Computed values

IrTiSi$_{2}$ (Pmmm, No. 47)
functional: PET-OMat-S (machine-learned potential)
volume per atom: 13.9 Å³ per atom

Mo (P6$_{3}$/mmc, No. 194)
functional: DFT (PBEsol)
volume per atom: 15.6 Å³ per atom
measured: Mo (Im-3m): volume 15.58 Å³/atom (diffraction)

ZrHfN$_{2}$ (P$\bar{3}$m1, No. 164), P-3m1 order with 25% unlike pairs
functional: PET-OMat-S (machine-learned potential)
volume per atom: 11.9 Å³ per atom

ZrSnSr$_{2}$O$_{6}$ (P4/mmm, No. 123)
functional: DFT (r2SCAN)
volume per atom: 13.8 Å³ per atom

Bi$_{2}$Li$_{2}$SO$_{3}$ (Imm2, No. 44)
functional: r2SCAN+D3(BJ)
volume per atom: 18.7 Å³ per atom

Al$_{2}$NiRu (P4mm, No. 99)
functional: TPSS
volume per atom: 12.7 Å³ per atom

LiNaS$_{2}$ (P6$_{3}$/mmc, No. 194), +0.75% biaxial strain in the (0001) plane
functional: DFT (PBE)
volume per atom: 20.1 Å³ per atom

Be (P6$_{3}$/mmc, No. 194)
functional: rVV10
volume per atom: 7.8 Å³ per atom
measured: volume 8.11 Å³/atom (diffraction)

InGa2AlO6 (Cm), at 12 GPa
functional: DFT (PBE)
volume per atom: 10.3 Å³ per atom

Nb$_{5}$Ta$_{3}$P$_{8}$ (P3m1, No. 156)
functional: DFT (r2SCAN)
volume per atom: 15.9 Å³ per atom

InCuSe$_{2}$ (P3m1, No. 156), +2% biaxial strain in the (0001) plane
functional: PET-MAD-S 1.6 (machine-learned potential)
volume per atom: 25.2 Å³ per atom
measured: unstrained InCuSe2 (I-42d): volume 24.30 Å³/atom (293 K, diffraction)

ZnHgTe$_{2}$ (P$\bar{4}$m2, No. 115), -1.5% uniaxial strain along [110]
functional: PET-OMat-S+D3(BJ) (machine-learned potential)
volume per atom: 31.4 Å³ per atom

InTi$_{2}$C MAX phase, at 12 GPa
functional: DFT (LDA)
volume per atom: 13.3 Å³ per atom

Y$_{3}$GaN$_{4}$ (P3m1, No. 156)
functional: vdW-DF-cx
remark: doubtful: it relaxed to a cell whose proportions differ from the given one's by over 8%
volume per atom: 16.1 Å³ per atom

BaCO$_{3}$ (R3m, No. 160)
functional: DFT (PBEsol)
volume per atom: 14.9 Å³ per atom
measured: BaCO3 (Pnma): volume 15.19 Å³/atom (diffraction)

SnSi$_{2}$O$_{6}$ (C2, No. 5), +2% uniaxial strain along [100]
functional: PET-OMAD-S (machine-learned potential)
volume per atom: 14.3 Å³ per atom